| Crystal | Space group | System | Method | Remark | Result | experimental value |
|---|---|---|---|---|---|---|
| rhombohedral Al2PAs | R3m | - | DFT-PBEsol | - | lowest optical phonon at the zone centre (negative if imaginary) 85.08 cm⁻¹; mean electronic relative permittivity 8.905; long-wavelength refractive index (mean over directions) 2.984; birefringence (extraordinary less ordinary index) -0.002 | - |
| Li2CuTeS3I | Cm | +2% biaxial strain in the (010) plane, other dimensions held | GLLB-SC | - | hole mass (harmonic mean over directions) 0.770 m_e | - |
| Fe3Ga | I4/mmm | - | DFT-PBEsol | not the ground state | volume 11.4 Å³ per atom | Fe3Ga (Pm-3m): volume = 12.67 Å³/atom (diffraction) |
| BaCaTi2O6 | Imm2 | +2% biaxial strain in the (001) plane, other dimensions held | DFT-PBEsol | - | hole mass (harmonic mean over directions) 1.343 m_e; energy relative to the unstrained cell 10.72 meV/atom; mean in-plane stress, positive in tension 7.037 GPa | - |